Calculated properties

Mo2 Se2 Te4 W1 (P3m1), +2% biaxial strain in the (0001) plane, other dimensions held by HISS => theoretical band gap 0.6 eV
Mg2ScTaO6 (R3), +1.5% biaxial strain in the (0001) plane by r2SCAN => strain component in the direction normal to (0001) -1.050 %
delafossite silver aluminate (R-3m), at 1.5 GPa by HSE12 => theoretical band gap 3.3 eV [observed: AgAlO2 (3-layer polytype, R-3m) at ambient pressure: band gap 3.2 eV (powder, diffuse reflectance)]
ordered Al0.5Ga1.5SSe2 (Cm) by r2SCAN => lowest ω_opt(Γ) (< 0 if imaginary) 59.08 1/cm
KLiAg3NBr2 (R3m) by HSE06 (remark: doubtful: it includes the strain energy of another functional's geometry) => enthalpy of formation -0.3 eV per atom
indium gallium aluminum phosphide In3Ga2Al2P7 (R3m) by MS-PBEl => hole eff. mass (directional harmonic avg.) 0.260 m_e
BaMgZn (P4/nmm) by PBEsol => incompressibility 20 GPa
Ba-Mg-Au compound BaMgAu2 (R-3m) by SOGGA => enthalpy of formation -0.6 eV per atom